DFT results

crystal, space group, theory, remark, result, measured
U3Sb2N2, "I4/mmm, tetragonal", hybrid DFT (HSE06), -, maximum magnetic moment on an individual atom 2.64 μB; magnetization 0.47 T; magnetic energy difference ΔE = E_other − EFM (lowest-energy other order) 57 meV per magnetic atom, -
RbMn3CrO8, Cm, r2SCAN+rVV10, -, maximum magnetic moment on an individual atom 2.53 μB; magnetization 0.00 T; magnetic energy difference ΔE = E_other − EFM (lowest-energy other order) -31 meV per magnetic atom, -
Tl3Mn4F13, "I4/mmm, tetragonal", DFT (r2SCAN), -, maximum magnetic moment on an individual atom 4.14 μB; magnetization 0.00 T; magnitude of the spin polarisation P at the Fermi energy 0.0 %; magnetic energy difference ΔE = E_other − EFM (lowest-energy other order) -4.1 meV per magnetic atom, -
BaLuFe3O7, "P312, trigonal", DFT (r2SCAN), -, maximum magnetic moment on an individual atom 3.78 μB; magnetization 0.00 T; magnetic energy difference ΔE = E_other − EFM (lowest-energy other order) -355 meV per magnetic atom, -
Na2Ba2V3F12, "P-3, trigonal", r2SCAN+U, -, maximum magnetic moment on an individual atom 2.24 μB; magnetization 0.00 T; magnetic energy difference ΔE = E_other − EFM (lowest-energy other order) -99.4 meV per magnetic atom, -
Gd3GaBr3, "Pm-3m, cubic", DFT (r2SCAN), -, maximum magnetic moment on an individual atom 7.08 μB; magnetization 0.00 T; magnitude of the spin polarisation P at the Fermi energy 0.0 %; magnetic energy difference ΔE = E_other − EFM (lowest-energy other order) -32 meV per magnetic atom, -
Sr2Mn2BiAs3, "Imm2, orthorhombic", DFT (r2SCAN), -, maximum magnetic moment on an individual atom 3.98 μB; magnetization 0.00 T; magnetic energy difference ΔE = E_other − EFM (lowest-energy other order) -415 meV per magnetic atom, -
MnAs2O7, "C2, monoclinic", DFT (r2SCAN), -, maximum magnetic moment on an individual atom 2.45 μB; magnetization 0.00 T; magnetic energy difference ΔE = E_other − EFM (lowest-energy other order) -10 meV per magnetic atom, -
Ag2FeO4, "Fddd, orthorhombic", r2SCAN+U, -, maximum magnetic moment on an individual atom 3.61 μB; magnetization 0.50 T; magnitude of the spin polarisation P at the Fermi energy 96 %; magnetic energy difference ΔE = E_other − EFM (lowest-energy other order) 51 meV per magnetic atom, -
Mn2Nb(CN)8, P422, DFT (r2SCAN), -, maximum magnetic moment on an individual atom 3.95 μB; magnetization 0.25 T; magnetic energy difference ΔE = E_other − EFM (lowest-energy other order) 153 meV per magnetic atom, -
tetragonal antiperovskite Cr3AsN, -, DFT (PBE), -, maximum magnetic moment on an individual atom 1.65 μB; magnetization 0.13 T; magnitude of the spin polarisation P at the Fermi energy 3 %, -
ReOCl2, "C2/m, monoclinic", r2SCAN+rVV10, -, maximum magnetic moment on an individual atom 0.37 μB; magnetization 0.00 T; magnitude of the spin polarisation P at the Fermi energy 0.0 %; magnetic energy difference ΔE = E_other − EFM (lowest-energy other order) -10 meV per magnetic atom, -
Fe(OH)Cl2·H2O, "P1, triclinic", DFT (r2SCAN), -, maximum magnetic moment on an individual atom 3.74 μB; magnetization 0.00 T; magnetic energy difference ΔE = E_other − EFM (lowest-energy other order) -114 meV per magnetic atom, -
FeCo4, Pnma, DFT (PBE), -, maximum magnetic moment on an individual atom 2.53 μB; magnetization 1.87 T; magnitude of the spin polarisation P at the Fermi energy 69 %; magnetic energy difference ΔE = E_other − EFM (lowest-energy other order) 43 meV per magnetic atom, Fe0.2Co0.8 (alloy): saturation moment per atom 1.95 μB
VMo3O6, "R3, rhombohedral", r2SCAN+U+rVV10, -, maximum magnetic moment on an individual atom 1.70 μB; magnetization 0.10 T; magnetic energy difference ΔE = E_other − EFM (lowest-energy other order) -168 meV per magnetic atom, -
Gd2Ga3Ge, P-6m2, DFT (r2SCAN), -, maximum magnetic moment on an individual atom 7.16 μB; magnetization 0.00 T; magnitude of the spin polarisation P at the Fermi energy 0.0 %; magnetic energy difference ΔE = E_other − EFM (lowest-energy other order) -14 meV per magnetic atom, -
LiNi2TeO6, "Pc, monoclinic", DFT (r2SCAN), the magnetic order is undecided, maximum magnetic moment on an individual atom 1.63 μB; magnetization 0.00 T; magnetic energy difference ΔE = E_other − EFM (lowest-energy other order) -12 meV per magnetic atom, -
GdZnTl, "P63/mmc, hexagonal", DFT (r2SCAN), -, maximum magnetic moment on an individual atom 7.27 μB; magnetization 1.25 T; magnitude of the spin polarisation P at the Fermi energy 7 %; magnetic energy difference ΔE = E_other − EFM (lowest-energy other order) 3 meV per magnetic atom, -
Mn5O6, "C2, monoclinic", r2SCAN+U, the magnetic order is undecided, maximum magnetic moment on an individual atom 4.16 μB; magnetization 1.21 T; magnetic energy difference ΔE = E_other − EFM (lowest-energy other order) -29 meV per magnetic atom, -
Cr4O5, I-4m2, DFT (r2SCAN), -, maximum magnetic moment on an individual atom 2.63 μB; magnetization 0.00 T; magnitude of the spin polarisation P at the Fermi energy 0.0 %; magnetic energy difference ΔE = E_other − EFM (lowest-energy other order) -140 meV per magnetic atom, -
Sr2TaVO6, "P4/mbm, tetragonal", r2SCAN+U, -, maximum magnetic moment on an individual atom 1.43 μB; magnetization 0.00 T; magnetic energy difference ΔE = E_other − EFM (lowest-energy other order) -81 meV per magnetic atom, -
RbMnCrF6, "F-43m, cubic", DFT (PBE), -, maximum magnetic moment on an individual atom 4.14 μB; magnetization 0.68 T; magnetic energy difference ΔE = E_other − EFM (lowest-energy other order) 13 meV per magnetic atom, -
Ti4Ni4Be2Si5, "I4/mmm, tetragonal", DFT (r2SCAN), the magnetic order is undecided, maximum magnetic moment on an individual atom 0.14 μB; magnetization 0.06 T; magnitude of the spin polarisation P at the Fermi energy 8 %; magnetic energy difference ΔE = E_other − EFM (lowest-energy other order) 2 meV per magnetic atom, -
Mn2FeF6, "Cmmm, orthorhombic", r2SCAN+U, -, maximum magnetic moment on an individual atom 4.25 μB; magnetization 0.10 T; magnetic energy difference ΔE = E_other − EFM (lowest-energy other order) -20 meV per magnetic atom, -
FeCoRhAl, "F-43m, cubic", DFT (PBE), -, maximum magnetic moment on an individual atom 3.02 μB; magnetization 1.12 T; magnitude of the spin polarisation P at the Fermi energy 28 %; magnetic energy difference ΔE = E_other − EFM (lowest-energy other order) 61.1 meV per magnetic atom, -
Sr2CrRuO5, "I4mm, tetragonal", DFT (r2SCAN), -, maximum magnetic moment on an individual atom 2.03 μB; magnetization 0.00 T; magnitude of the spin polarisation P at the Fermi energy 100 %, -
Ba4CoTi3O11, "Cmm2, orthorhombic", DFT (r2SCAN), -, maximum magnetic moment on an individual atom 2.39 μB; magnetization 0.00 T; magnetic energy difference ΔE = E_other − EFM (lowest-energy other order) -8 meV per magnetic atom, -
BiCu3Ir4O12, "Im-3, cubic", DFT (r2SCAN), the magnetic order is undecided, maximum magnetic moment on an individual atom 0.59 μB; magnetization 0.32 T; magnitude of the spin polarisation P at the Fermi energy 42 %; magnetic energy difference ΔE = E_other − EFM (lowest-energy other order) 3 meV per magnetic atom, -
Ni4TiGeO8, "F-43m, cubic", r2SCAN+U, -, maximum magnetic moment on an individual atom 1.69 μB; magnetization 0.00 T; magnetic energy difference ΔE = E_other − EFM (lowest-energy other order) -2 meV per magnetic atom, -
KUO3, "Pm-3m, cubic", r2SCAN+U, -, maximum magnetic moment on an individual atom 0.93 μB; magnetization 0.00 T; magnetic energy difference ΔE = E_other − EFM (lowest-energy other order) -16 meV per magnetic atom, "ordered moment 0.2 μB (for U, low-temperature neutron powder diffraction)"
Ba4Fe3ZrO12, "Im-3, cubic", r2SCAN+U, -, maximum magnetic moment on an individual atom 3.32 μB; magnetization 0.53 T; magnetic energy difference ΔE = E_other − EFM (lowest-energy other order) 20.4 meV per magnetic atom, -
SrMn5O6, "P31m, trigonal", PBE+U, -, maximum magnetic moment on an individual atom 4.06 μB; magnetization 0.00 T; magnetic energy difference ΔE = E_other − EFM (lowest-energy other order) -84 meV per magnetic atom, -